Relaxed structures from a DFT study of Ag on Hf's site in HfO2 (P42/nmc)

They can include metastable forms and reference structures, such as a clean host or a free molecule. Learned potentials proposed many of the starting structures, and made any amorphous part.

A periodic cell (AgHf19O40, charge -3), relaxed in r2SCAN with forces of up to 0.12 eV/Å left:
60
Lattice="3.5764 7.1528 -5.2019 3.5764 7.1528 5.2019 7.1528 -3.5764 -5.2019" pbc="T T T"
O 9.797 2.402 -8.157
O 8.176 4.557 -7.497
Hf 6.364 4.471 -6.455
Hf 9.893 4.522 -6.423
O 6.486 2.646 -5.6
O 9.605 2.713 -5.602
O 6.36 6.297 -5.485
O 9.726 6.327 -5.531
O 13.492 9.703 -5.509
O 8.024 8.147 -4.995
O 4.717 4.411 -4.888
O 8.089 0.836 -4.834
O 8.01 4.523 -4.834
O 11.341 8.078 -4.848
Hf 8.066 -1.031 -3.96
Hf 8.035 6.388 -3.957
Hf 4.345 2.666 -3.853
Hf 8.051 2.679 -3.901
Hf 4.446 6.208 -3.907
Hf 11.577 6.277 -3.894
Hf 11.624 9.83 -3.906
Hf 8.076 9.883 -3.908
O 6.205 2.644 -2.969
O 9.894 2.725 -2.971
O 6.265 6.058 -2.955
O 6.255 10.035 -2.955
O 9.877 10.125 -2.96
O 6.322 -0.644 -2.923
O 9.777 6.01 -2.92
O 2.587 2.66 -2.813
O 4.236 7.996 -2.541
O 8.287 8.1 -2.539
O 4.432 0.99 -2.322
O 4.401 4.367 -2.282
O 11.497 7.967 -2.297
O 8.119 11.731 -2.278
O 8.085 1.131 -2.201
O 8.015 4.239 -2.201
Hf 6.259 0.996 -1.354
Hf 9.84 4.361 -1.353
Hf 6.201 4.525 -1.384
Hf 6.318 11.561 -1.382
Hf 2.684 0.89 -1.303
Hf 2.577 4.466 -1.253
Ag 6.261 8.04 -1.305
Hf 9.779 7.988 -1.221
O 2.588 2.638 -0.284
O 6.184 2.808 -0.307
O 9.949 6.185 -0.328
O 6.314 6.019 -0.063
O 6.212 10.064 -0.066
O 0.923 0.788 0.201
O 4.226 4.525 0.313
O 4.272 8.04 0.347
O 8.339 4.431 0.356
O 8.25 8.046 0.352
Hf 8.098 6.229 1.309
Hf 4.603 6.271 1.349
O 6.358 6.285 2.392
O 4.515 7.96 2.875

A periodic cell (AgHf19O40, charge -1), relaxed in r2SCAN with forces of up to 0.12 eV/Å left:
60
Lattice="3.5764 7.1528 -5.2019 3.5764 7.1528 5.2019 7.1528 -3.5764 -5.2019" pbc="T T T"
O 9.871 2.783 -8.042
O 8.098 4.611 -7.472
Hf 6.365 4.427 -6.414
Hf 9.947 4.478 -6.446
O 6.217 6.304 -5.557
O 6.146 2.614 -5.498
O 9.717 2.674 -5.487
O 9.701 6.288 -5.47
O 13.31 9.78 -5.458
O 4.47 4.476 -4.954
O 7.98 8.099 -5.04
O 7.958 4.46 -4.867
O 8.041 0.893 -4.845
O 11.385 8.068 -4.788
Hf 8.194 -0.886 -3.857
Hf 4.486 2.698 -3.925
Hf 4.512 6.224 -3.868
Hf 8.078 6.349 -3.94
Hf 8.177 9.789 -3.882
Hf 11.705 9.872 -3.904
Hf 8.128 2.69 -3.842
Hf 11.608 6.268 -3.843
O 6.313 5.966 -3.017
O 6.388 10.111 -2.961
O 2.696 2.53 -2.933
O 9.904 2.591 -2.877
O 6.264 2.749 -2.924
O 6.409 -0.944 -2.811
O 9.824 6.183 -2.822
O 9.944 9.919 -2.846
O 8.183 8.063 -2.544
O 4.625 0.893 -2.407
O 4.38 4.384 -2.349
O 11.653 7.987 -2.276
O 8.235 11.757 -2.327
O 8.075 0.967 -2.24
O 8.127 4.305 -2.241
O 4.661 8.068 -2.178
Hf 2.802 0.876 -1.439
Hf 6.27 4.44 -1.438
Hf 9.812 8.013 -1.369
Hf 6.41 11.656 -1.414
Hf 6.332 0.917 -1.242
Hf 2.67 4.437 -1.187
Hf 9.872 4.481 -1.202
Ag 6.259 8.042 -0.943
O 5.895 6.135 -0.415
O 2.479 2.593 -0.341
O 6.193 2.732 -0.282
O 6.123 9.982 -0.267
O 9.753 6.312 -0.238
O 7.905 8.011 0.232
O 4.283 4.409 0.311
O 8.016 4.516 0.328
O 0.675 0.873 0.475
O 4.13 8.062 0.467
Hf 4.525 6.221 1.29
Hf 8.228 6.245 1.388
O 6.346 6.462 2.166
O 4.474 8.002 3.024

A periodic cell (AgHf19O40, charge -1, atomic moments summing to 1.9 μB), relaxed in r2SCAN with forces of up to 0.14 eV/Å left:
60
Lattice="3.5764 7.1528 -5.2019 3.5764 7.1528 5.2019 7.1528 -3.5764 -5.2019" pbc="T T T"
O 9.857 2.719 -8.072
O 8.058 4.483 -7.498
Hf 9.92 4.483 -6.555
Hf 6.318 4.449 -6.412
O 6.247 2.627 -5.493
O 9.77 2.735 -5.49
O 9.751 6.229 -5.523
O 6.271 6.302 -5.501
O 13.379 9.76 -5.463
O 8.09 0.884 -4.863
O 4.57 4.476 -4.917
O 7.946 4.458 -4.873
O 8.051 8.063 -4.936
O 11.377 8.078 -4.813
Hf 8.105 -0.934 -3.906
Hf 4.47 2.712 -3.892
Hf 8.083 2.676 -3.866
Hf 4.505 6.245 -3.875
Hf 8.038 6.272 -3.926
Hf 11.647 6.295 -3.857
Hf 8.055 9.828 -3.89
Hf 11.649 9.842 -3.859
O 6.279 5.998 -2.963
O 6.313 -0.957 -2.908
O 2.696 2.608 -2.858
O 6.252 2.74 -2.906
O 9.889 2.653 -2.889
O 9.809 6.307 -2.903
O 9.844 9.808 -2.872
O 6.276 10.098 -2.95
O 4.565 8.036 -2.365
O 7.989 8.068 -2.376
O 4.538 0.89 -2.333
O 4.406 4.435 -2.294
O 8.115 4.385 -2.281
O 11.644 8.015 -2.271
O 8.16 11.691 -2.314
O 8.025 1.003 -2.236
Hf 2.733 0.888 -1.37
Hf 6.276 4.464 -1.409
Hf 9.774 8.025 -1.351
Hf 6.335 11.636 -1.406
Hf 6.272 0.931 -1.221
Hf 9.861 4.426 -1.237
Hf 2.665 4.472 -1.194
Ag 6.257 8.061 -1.043
O 2.622 2.621 -0.285
O 6.159 2.755 -0.284
O 9.811 6.27 -0.307
O 6.239 6.08 -0.179
O 6.183 10.053 -0.155
O 0.806 0.86 0.298
O 8.132 4.439 0.317
O 4.288 4.473 0.33
O 8.043 8.048 0.297
O 4.423 8.061 0.304
Hf 4.539 6.235 1.312
Hf 8.085 6.232 1.307
O 6.308 6.35 2.324
O 4.46 8.063 2.9

A periodic cell (AgHf19O40, charge +1), relaxed in r2SCAN with forces of up to 0.24 eV/Å left:
60
Lattice="3.5764 7.1528 -5.2019 3.5764 7.1528 5.2019 7.1528 -3.5764 -5.2019" pbc="T T T"
O 9.854 2.817 -8.08
O 7.988 4.478 -7.522
Hf 9.837 4.451 -6.548
Hf 6.25 4.484 -6.427
O 6.161 2.664 -5.469
O 9.936 2.702 -5.467
O 6.252 6.3 -5.506
O 13.387 9.861 -5.481
O 9.933 6.175 -5.419
O 8.055 0.924 -4.95
O 8.041 4.442 -4.95
O 4.455 4.528 -4.949
O 8.108 7.999 -4.852
O 11.63 8.053 -4.906
Hf 8.097 -0.834 -3.87
Hf 8.05 2.682 -3.872
Hf 4.458 2.786 -3.901
Hf 7.997 6.2 -3.869
Hf 4.486 6.293 -3.899
Hf 8.032 9.801 -3.9
Hf 11.624 9.835 -3.904
Hf 11.587 6.314 -3.839
O 6.238 5.932 -2.986
O 6.28 10.163 -2.987
O 2.677 2.566 -2.913
O 9.846 2.581 -2.913
O 6.254 2.787 -2.915
O 9.817 9.698 -2.879
O 6.313 -1.063 -2.841
O 9.782 6.428 -2.843
O 4.566 0.847 -2.291
O 7.959 0.933 -2.325
O 4.375 4.396 -2.343
O 8.138 4.435 -2.327
O 11.683 8.04 -2.319
O 8.145 11.698 -2.345
O 4.658 8.043 -2.212
O 7.857 8.053 -2.213
Hf 2.685 0.894 -1.408
Hf 6.251 4.401 -1.417
Hf 6.27 11.694 -1.417
Hf 9.832 8.068 -1.348
Hf 6.276 0.838 -1.182
Hf 2.692 4.459 -1.225
Hf 9.821 4.525 -1.182
Ag 6.259 8.047 -0.91
O 2.691 2.64 -0.304
O 6.284 2.655 -0.28
O 6.234 6.126 -0.315
O 6.286 9.969 -0.315
O 9.739 6.343 -0.218
O 4.486 4.413 0.253
O 8.04 4.464 0.293
O 0.832 0.942 0.355
O 4.664 8.044 0.37
O 7.856 8.051 0.373
Hf 4.487 6.154 1.3
Hf 8.085 6.204 1.36
O 6.268 6.378 2.288
O 4.38 8.099 2.916

A periodic cell (AgHf19O40, charge -2, atomic moments summing to 0.9 μB), relaxed in r2SCAN with forces of up to 0.14 eV/Å left:
60
Lattice="3.5764 7.1528 -5.2019 3.5764 7.1528 5.2019 7.1528 -3.5764 -5.2019" pbc="T T T"
O 9.755 2.349 -8.176
O 8.162 4.459 -7.546
Hf 6.326 4.473 -6.534
Hf 9.84 4.556 -6.386
O 6.49 2.691 -5.572
O 6.436 6.27 -5.572
O 9.81 2.69 -5.549
O 9.705 6.369 -5.521
O 13.425 9.823 -5.486
O 8.016 8.153 -4.96
O 4.638 4.468 -4.913
O 8.116 4.489 -4.874
O 8.107 0.857 -4.828
O 11.404 8.11 -4.843
Hf 8.053 6.358 -3.98
Hf 11.61 9.928 -3.96
Hf 8.039 -0.982 -3.921
Hf 4.379 2.713 -3.857
Hf 8.034 2.689 -3.883
Hf 4.421 6.224 -3.858
Hf 11.63 6.342 -3.86
Hf 8.072 9.897 -3.883
O 6.213 2.564 -2.962
O 6.274 6.019 -2.996
O 6.291 -0.738 -2.899
O 9.893 2.693 -2.931
O 9.797 6.008 -2.929
O 9.882 9.954 -2.927
O 2.651 2.648 -2.767
O 6.232 9.859 -2.837
O 4.228 7.932 -2.477
O 8.236 8.011 -2.472
O 4.412 0.868 -2.334
O 4.451 4.39 -2.273
O 8.06 11.544 -2.269
O 8.094 1.004 -2.218
O 8.015 4.234 -2.247
O 11.534 7.853 -2.236
Ag 6.245 8.133 -1.467
Hf 9.84 4.43 -1.403
Hf 6.258 1.004 -1.342
Hf 2.618 4.474 -1.278
Hf 6.249 4.601 -1.303
Hf 6.3 11.604 -1.28
Hf 2.696 0.944 -1.244
Hf 9.801 8.03 -1.216
O 6.2 2.786 -0.321
O 9.922 6.188 -0.297
O 6.246 6.365 -0.276
O 2.673 2.702 -0.212
O 6.219 10.038 -0.036
O 0.999 0.821 0.253
O 4.452 4.534 0.312
O 8.043 4.547 0.266
O 4.26 8.143 0.335
O 8.268 8.107 0.33
Hf 8.074 6.337 1.304
Hf 4.504 6.363 1.255
O 6.281 6.125 2.254
O 4.537 7.948 2.888

A periodic cell (AgHf19O40, atomic moments summing to 0.9 μB), relaxed in r2SCAN with forces of up to 0.12 eV/Å left:
60
Lattice="3.5764 7.1528 -5.2019 3.5764 7.1528 5.2019 7.1528 -3.5764 -5.2019" pbc="T T T"
O 9.87 2.786 -8.055
O 8.059 4.541 -7.499
Hf 9.943 4.468 -6.497
Hf 6.327 4.434 -6.412
O 6.206 6.293 -5.561
O 6.116 2.627 -5.484
O 9.803 2.687 -5.464
O 13.309 9.821 -5.469
O 9.764 6.234 -5.446
O 4.442 4.496 -4.958
O 8.03 0.913 -4.883
O 7.959 4.436 -4.897
O 8.018 8.045 -4.942
O 11.465 8.065 -4.818
Hf 8.167 -0.866 -3.875
Hf 4.494 2.734 -3.909
Hf 4.51 6.246 -3.88
Hf 8.056 6.26 -3.91
Hf 8.12 9.787 -3.883
Hf 11.677 9.877 -3.909
Hf 8.124 2.679 -3.843
Hf 11.624 6.293 -3.83
O 6.285 5.937 -3.027
O 6.345 10.144 -2.976
O 2.708 2.541 -2.93
O 9.904 2.613 -2.877
O 6.28 2.764 -2.918
O 9.893 9.779 -2.856
O 6.385 -0.988 -2.812
O 9.813 6.328 -2.837
O 8.009 8.052 -2.367
O 4.617 0.876 -2.346
O 8.049 0.973 -2.263
O 4.391 4.381 -2.344
O 8.155 4.399 -2.295
O 11.68 7.992 -2.274
O 8.217 11.721 -2.342
O 4.667 8.05 -2.222
Hf 2.773 0.882 -1.426
Hf 6.293 4.422 -1.437
Hf 9.835 8.034 -1.355
Hf 6.387 11.671 -1.417
Hf 6.331 0.883 -1.206
Hf 2.696 4.451 -1.206
Hf 9.871 4.499 -1.19
Ag 6.241 8.046 -0.933
O 5.932 6.132 -0.426
O 2.554 2.612 -0.324
O 6.212 2.703 -0.276
O 6.158 9.974 -0.287
O 9.75 6.322 -0.22
O 4.343 4.403 0.298
O 7.983 4.515 0.302
O 7.859 8.015 0.308
O 0.726 0.895 0.425
O 4.324 8.066 0.385
Hf 4.522 6.19 1.278
Hf 8.192 6.234 1.396
O 6.319 6.448 2.191
O 4.443 8.09 2.977

A periodic cell (AgHf19O40, charge -4, atomic moments summing to 0.7 μB), relaxed in r2SCAN with forces of up to 0.14 eV/Å left:
60
Lattice="3.5764 7.1528 -5.2019 3.5764 7.1528 5.2019 7.1528 -3.5764 -5.2019" pbc="T T T"
O 9.821 2.391 -8.16
O 8.184 4.577 -7.483
Hf 6.371 4.474 -6.461
Hf 9.908 4.501 -6.432
O 6.526 2.66 -5.61
O 9.57 2.707 -5.61
O 6.289 6.315 -5.461
O 9.819 6.294 -5.542
O 13.462 9.731 -5.502
O 8.156 8.106 -5.101
O 4.693 4.415 -4.879
O 8.118 0.816 -4.822
O 7.983 4.552 -4.821
O 11.35 8.07 -4.823
Hf 8.144 -1.059 -3.953
Hf 7.957 6.424 -3.952
Hf 8.05 2.685 -3.887
Hf 11.539 6.235 -3.911
Hf 4.503 6.295 -3.945
Hf 8.019 9.797 -3.948
Hf 11.625 9.835 -3.906
Hf 4.324 2.692 -3.829
O 6.197 2.588 -2.99
O 9.903 2.788 -2.993
O 9.854 10.144 -2.962
O 6.366 -0.634 -2.935
O 6.25 5.957 -2.9
O 9.738 6.006 -2.935
O 6.275 10.143 -2.899
O 2.564 2.655 -2.796
O 4.242 7.988 -2.569
O 8.288 8.113 -2.57
O 4.429 0.959 -2.36
O 11.491 7.956 -2.284
O 8.117 1.195 -2.167
O 7.988 4.182 -2.168
O 4.395 4.277 -2.236
O 8.129 11.831 -2.233
Hf 6.278 0.983 -1.369
Hf 9.823 4.383 -1.366
Hf 2.686 0.896 -1.322
Hf 2.576 4.469 -1.261
Hf 6.19 4.516 -1.329
Ag 6.265 8.043 -1.329
Hf 6.335 11.575 -1.325
Hf 9.77 8.016 -1.225
O 2.661 2.631 -0.259
O 6.22 2.787 -0.299
O 9.864 6.223 -0.339
O 6.2 10.043 -0.052
O 6.33 6.045 -0.048
O 0.797 0.834 0.101
O 4.254 4.529 0.324
O 4.288 7.997 0.313
O 8.237 8.095 0.317
O 8.335 4.446 0.381
Hf 8.141 6.277 1.292
Hf 4.624 6.251 1.373
O 6.384 6.296 2.406
O 4.52 7.994 2.84

A periodic cell (AgHf19O40, charge +1), relaxed in r2SCAN with forces of up to 0.38 eV/Å left:
60
Lattice="3.5764 7.1528 -5.2019 3.5764 7.1528 5.2019 7.1528 -3.5764 -5.2019" pbc="T T T"
O 9.824 2.847 -8.001
O 8.064 4.661 -7.457
Hf 6.314 4.406 -6.43
Hf 9.917 4.414 -6.411
O 6.147 6.24 -5.516
O 6.181 2.631 -5.403
O 9.808 2.586 -5.403
O 9.822 6.246 -5.377
O 13.358 9.904 -5.378
O 7.989 7.963 -5.064
O 8.025 0.839 -4.879
O 4.332 4.448 -4.868
O 8.036 4.429 -4.902
O 11.66 8.04 -4.84
Hf 4.338 6.289 -3.97
Hf 4.422 2.671 -3.877
Hf 8.037 2.652 -3.863
Hf 11.637 6.218 -3.874
Hf 8.212 6.276 -3.91
Hf 8.113 9.712 -3.947
Hf 11.6 9.841 -3.865
Hf 8.214 -0.866 -3.761
O 6.262 6.193 -3.073
O 6.437 10.171 -2.893
O 6.374 -0.929 -2.782
O 2.653 2.588 -2.823
O 9.753 2.625 -2.775
O 6.226 2.698 -2.822
O 9.897 6.168 -2.783
O 9.854 10.013 -2.811
O 8.254 8.048 -2.605
O 4.553 0.861 -2.4
O 8.039 0.898 -2.264
O 4.408 4.417 -2.306
O 8.039 4.406 -2.313
O 11.614 8.102 -2.288
O 4.616 8.184 -2.189
O 8.136 11.931 -2.167
O 6.338 6.258 -1.615
Hf 2.736 0.84 -1.359
Hf 6.277 0.774 -1.296
Hf 6.233 4.177 -1.308
Hf 9.806 4.518 -1.262
Hf 9.786 8.015 -1.299
Hf 6.303 11.672 -1.285
Hf 2.645 4.422 -1.246
Ag 6.273 8.118 -1.023
O 6.257 2.507 -0.187
O 2.768 2.661 -0.241
O 9.669 6.275 -0.224
O 6.152 9.871 -0.194
O 7.914 8.015 0.198
O 4.73 4.528 0.305
O 7.798 4.518 0.298
O 0.825 0.969 0.401
O 4.225 7.986 0.434
Hf 8.19 6.227 1.398
Hf 4.37 6.212 1.452
O 6.289 6.515 2.022
O 4.44 7.952 3.016

A periodic cell (AgHf19O40, charge +1, atomic moments summing to 1.9 μB), relaxed in r2SCAN with forces of up to 0.40 eV/Å left:
60
Lattice="3.5764 7.1528 -5.2019 3.5764 7.1528 5.2019 7.1528 -3.5764 -5.2019" pbc="T T T"
O 9.821 2.727 -8.021
O 8.08 4.55 -7.482
Hf 9.95 4.394 -6.504
Hf 6.305 4.425 -6.42
O 6.245 6.268 -5.525
O 9.871 2.627 -5.412
O 6.187 2.662 -5.393
O 9.844 6.168 -5.394
O 13.359 9.945 -5.393
O 8.021 0.868 -4.882
O 8.013 4.418 -4.902
O 8.054 7.984 -4.915
O 4.433 4.533 -4.849
O 11.625 8.045 -4.835
Hf 4.344 6.393 -3.983
Hf 4.412 2.744 -3.858
Hf 8.017 2.656 -3.852
Hf 8.148 6.216 -3.922
Hf 11.649 6.233 -3.889
Hf 8.075 9.774 -3.907
Hf 11.56 9.858 -3.854
Hf 8.178 -0.866 -3.808
O 6.219 6.08 -3.063
O 6.363 10.165 -2.884
O 6.363 -0.914 -2.785
O 2.631 2.582 -2.811
O 9.77 2.649 -2.805
O 6.245 2.666 -2.807
O 9.85 6.267 -2.819
O 9.814 9.915 -2.78
O 4.536 8.063 -2.42
O 8.046 8.077 -2.393
O 4.528 0.841 -2.284
O 4.398 4.284 -2.266
O 8.048 4.425 -2.322
O 11.593 8.079 -2.265
O 8.035 0.914 -2.243
O 8.121 11.879 -2.198
O 6.205 6.189 -1.603
Hf 2.689 0.887 -1.346
Hf 6.231 4.156 -1.308
Hf 2.632 4.446 -1.27
Hf 9.811 4.529 -1.309
Hf 6.292 11.687 -1.269
Hf 6.279 0.77 -1.241
Hf 9.764 8.036 -1.25
Ag 6.295 8.138 -1.056
O 6.263 2.518 -0.157
O 2.789 2.689 -0.23
O 9.713 6.249 -0.222
O 6.27 9.972 -0.134
O 0.917 0.991 0.228
O 4.738 4.524 0.329
O 7.777 4.535 0.309
O 4.49 7.986 0.267
O 8.013 8.023 0.318
Hf 4.387 6.215 1.422
Hf 8.178 6.251 1.408
O 6.286 6.458 2.076
O 4.414 8.005 2.878

A periodic cell (AgHf47O96, charge +1), relaxed in r2SCAN:
144
Lattice="0 -7.1528 10.4038 7.1528 -10.7293 0 7.1528 10.7293 0" pbc="T T T"
O 4.471 -6.268 0.296
O 8.043 -6.248 0.264
O 4.468 -2.692 0.266
O 8.023 -2.678 0.293
O 11.653 -2.673 0.293
O 8.04 0.888 0.29
O 11.631 0.893 0.288
O 4.477 4.484 0.264
O 8.039 4.456 0.295
O 8.046 8.036 0.265
O 0.91 0.898 0.356
O 4.457 0.897 0.356
Hf 8.097 -8.015 1.31
Hf 4.491 -4.468 1.29
Hf 8.025 -4.472 1.287
Hf 11.643 -4.468 1.287
Hf 0.943 -0.922 1.303
Hf 4.42 -0.921 1.309
Hf 8.015 -0.895 1.308
Hf 11.653 -0.891 1.309
Hf 4.422 2.717 1.303
Hf 8.018 2.67 1.312
Hf 11.653 2.674 1.311
Hf 8.028 6.258 1.29
O 9.838 -7.73 2.24
O 2.68 -1.208 2.239
O 6.312 -8.143 2.327
O 2.684 -4.528 2.301
O 6.26 -4.47 2.311
O 9.832 -4.415 2.3
O 9.834 -0.868 2.3
O 6.204 -0.797 2.328
O 13.468 -0.803 2.328
O 6.202 2.591 2.327
O 9.836 2.659 2.304
O 6.258 6.258 2.312
O 4.502 -6.333 2.898
O 8.006 -6.189 2.885
O 0.856 -2.763 2.881
O 4.511 -2.754 2.88
O 8.017 -2.606 2.892
O 11.65 -2.609 2.892
O 8.034 0.899 2.894
O 11.636 0.894 2.893
O 8.019 4.397 2.898
O 4.51 4.548 2.886
O 8.233 -9.826 2.985
O 4.284 0.891 2.986
Hf 9.835 -6.164 3.814
Hf 2.682 -2.778 3.812
Hf 6.294 -9.835 3.871
Hf 2.684 -6.319 3.866
Hf 6.272 -6.262 3.941
Hf 6.246 -2.679 3.933
Hf 13.425 -2.681 3.929
Hf 9.833 -2.623 3.861
Hf 6.224 0.894 3.871
Hf 9.836 0.894 3.862
Hf 6.245 4.468 3.936
Ag 2.682 0.895 4.296
O 6.41 -11.595 4.929
O 6.397 -8.078 4.935
O 9.854 -7.906 4.902
O 2.689 -4.566 4.899
O 6.258 -4.469 4.917
O 13.413 -4.47 4.922
O 9.828 -4.376 4.902
O 2.662 -1.033 4.897
O 6.117 -0.864 4.931
O 9.83 -0.865 4.923
O 6.11 2.652 4.934
O 9.843 2.651 4.924
O 4.549 -9.84 5.467
O 4.541 -6.313 5.502
O 8.061 -6.196 5.502
O 11.604 -6.191 5.502
O 0.918 -2.75 5.492
O 4.451 -2.744 5.491
O 7.979 -2.628 5.488
O 11.687 -2.628 5.486
O 7.968 0.898 5.468
O 7.983 4.415 5.5
O 8.257 -9.828 5.588
O 4.259 0.89 5.589
Hf 8.038 -11.722 6.522
Hf 4.471 -8.083 6.521
Hf 8.034 -7.947 6.539
Hf 11.632 -7.949 6.531
Hf 0.892 -4.529 6.508
Hf 4.472 -4.527 6.506
Hf 8.051 -4.406 6.505
Hf 11.62 -4.406 6.506
Hf 4.484 -0.995 6.531
Hf 8.048 -0.862 6.519
Hf 11.623 -0.864 6.523
Hf 8.043 2.649 6.527
O 9.835 -11.652 7.512
O 6.251 -11.637 7.526
O 2.682 -8.041 7.509
O 6.249 -8.038 7.534
O 9.835 -8.022 7.518
O 2.683 -4.482 7.504
O 6.263 -4.458 7.519
O 9.835 -4.476 7.513
O 13.407 -4.457 7.522
O 6.268 -0.909 7.526
O 9.835 -0.867 7.509
O 6.265 2.692 7.533
O 8.044 -13.391 8.079
O 4.471 -9.831 8.075
O 8.034 -9.829 8.099
O 8.041 -6.288 8.098
O 11.627 -6.283 8.096
O 0.891 -6.244 8.121
O 4.471 -6.245 8.122
O 4.475 -2.661 8.08
O 8.064 -2.687 8.093
O 11.607 -2.685 8.093
O 4.485 0.89 8.099
O 8.046 0.9 8.075
Hf 6.252 -13.42 9.104
Hf 2.682 -9.848 9.108
Hf 6.263 -9.83 9.116
Hf 9.835 -9.825 9.079
Hf 6.263 -6.261 9.133
Hf 9.835 -6.273 9.116
Hf 13.403 -6.257 9.133
Hf 2.682 -6.247 9.111
Hf 2.683 -2.657 9.097
Hf 6.269 -2.692 9.105
Hf 9.835 -2.706 9.13
Hf 6.254 0.9 9.119
O 6.248 -15.195 10.127
O 6.25 -11.627 10.122
O 9.838 -11.607 10.103
O 9.839 -8.056 10.117
O 2.681 -8.041 10.099
O 6.26 -8.049 10.132
O 13.415 -8.045 10.13
O 2.685 -4.464 10.099
O 6.265 -4.47 10.125
O 9.832 -4.485 10.122
O 6.267 -0.899 10.121
O 9.829 -0.903 10.107

A periodic cell (AgHf47O96, charge +1), relaxed in r2SCAN:
144
Lattice="0 -7.1528 10.4038 7.1528 -10.7293 0 7.1528 10.7293 0" pbc="T T T"
O 4.468 0.862 0.109
O 8.009 8.019 0.232
O 8.063 -6.279 0.276
O 4.449 -6.226 0.3
O 8.079 -2.702 0.28
O 11.712 -2.676 0.278
O 4.508 -2.644 0.271
O 8.156 0.882 0.307
O 11.629 0.869 0.293
O 4.529 4.427 0.255
O 8.092 4.463 0.295
O 0.834 0.949 0.35
Hf 11.741 -4.516 1.25
Hf 0.841 -0.918 1.181
Hf 4.584 2.589 1.244
Hf 8.112 -4.485 1.277
Hf 4.559 -4.428 1.311
Hf 8.17 -0.926 1.254
Hf 11.674 -0.905 1.31
Hf 4.707 -0.824 1.266
Hf 8.101 2.666 1.302
Hf 11.705 2.676 1.295
Hf 8.113 6.247 1.287
Hf 8.187 -8.025 1.393
O 2.757 -0.836 2.129
O 10.018 -7.747 2.249
O 9.918 -4.446 2.249
O 6.326 -8.041 2.3
O 2.744 -4.423 2.341
O 6.34 -4.435 2.318
O 6.41 -1.019 2.322
O 9.888 -0.827 2.317
O 13.482 -0.758 2.333
O 9.878 2.714 2.324
O 6.322 2.894 2.303
O 6.349 6.411 2.26
O 4.751 0.893 2.589
O 0.977 -2.591 2.798
O 4.527 -6.234 2.858
O 8.086 -6.2 2.916
O 4.524 -2.705 2.864
O 8.161 -2.713 2.881
O 11.691 -2.58 2.894
O 8.043 0.96 2.887
O 11.655 0.953 2.908
O 8.125 4.571 2.917
O 4.612 4.744 2.913
O 8.191 -9.595 2.995
O 2.811 -0.801 3.571
Hf 9.966 -6.187 3.77
Hf 6.36 -2.657 3.821
Hf 13.522 -2.661 3.825
Hf 6.324 -9.808 3.931
Hf 2.774 -6.356 3.866
Hf 6.293 -6.204 3.937
Hf 2.725 -2.924 3.865
Hf 9.926 -2.714 3.903
Hf 6.271 0.876 3.887
Hf 9.869 0.876 3.878
Hf 6.356 4.463 3.933
Ag 2.684 1.071 4.174
O 6.154 -8.018 4.9
O 2.595 -4.61 4.947
O 9.747 -4.489 4.92
O 6.01 -4.363 4.89
O 13.545 -4.381 4.884
O 6.121 -0.901 4.931
O 9.811 -0.914 4.91
O 6.166 2.632 4.906
O 9.791 2.653 4.928
O 6.201 -11.676 4.951
O 9.676 -7.855 4.98
O 1.08 -2.558 5.421
O 4.307 0.896 5.419
O 4.421 -9.856 5.49
O 4.411 -6.261 5.459
O 11.661 -6.228 5.476
O 7.956 -2.674 5.48
O 11.521 -2.731 5.504
O 4.076 -2.569 5.5
O 8.005 0.862 5.489
O 7.9 4.43 5.548
O 7.771 -9.829 5.598
O 7.761 -6.181 5.565
Hf 0.867 -4.447 6.448
Hf 4.438 -8.055 6.471
Hf 7.978 -7.993 6.513
Hf 11.607 -8 6.51
Hf 4.413 -4.454 6.452
Hf 11.588 -4.475 6.545
Hf 8.041 -4.428 6.542
Hf 8.068 -0.9 6.504
Hf 11.555 -0.924 6.457
Hf 8.021 2.643 6.524
Hf 7.851 -11.599 6.583
Hf 4.534 -0.89 6.57
O 9.77 -11.432 7.21
O 9.797 -8.11 7.508
O 2.657 -7.981 7.516
O 6.192 -7.983 7.538
O 9.815 -4.541 7.529
O 2.63 -4.366 7.522
O 6.201 -4.413 7.508
O 13.402 -4.45 7.496
O 6.317 -0.897 7.546
O 9.82 -0.894 7.537
O 6.228 2.663 7.519
O 6.104 -11.616 7.596
O 4.417 -6.16 7.996
O 7.992 -13.305 8.077
O 7.952 -9.86 8.129
O 4.421 -9.75 8.09
O 8.034 -6.273 8.111
O 11.608 -6.304 8.081
O 0.866 -6.218 8.115
O 8.061 -2.729 8.102
O 11.576 -2.743 8.098
O 4.439 -2.561 8.071
O 4.489 0.842 8.053
O 8.052 0.931 8.07
Hf 9.793 -9.849 9.011
Hf 6.194 -6.26 9.014
Hf 6.199 -13.404 9.122
Hf 2.656 -9.82 9.108
Hf 6.178 -9.838 9.131
Hf 2.666 -6.277 9.069
Hf 9.816 -6.264 9.137
Hf 13.396 -6.228 9.118
Hf 2.631 -2.762 9.093
Hf 6.236 -2.714 9.097
Hf 6.252 0.873 9.111
Hf 9.828 -2.675 9.16
O 9.851 -11.645 9.986
O 6.139 -15.181 10.088
O 9.858 -8.095 10.104
O 2.58 -8.036 10.125
O 6.29 -8.013 10.136
O 13.471 -8.039 10.121
O 2.676 -4.507 10.117
O 6.307 -4.52 10.111
O 9.863 -4.475 10.125
O 6.267 -0.933 10.096
O 9.838 -0.861 10.139
O 6.244 -11.621 10.154
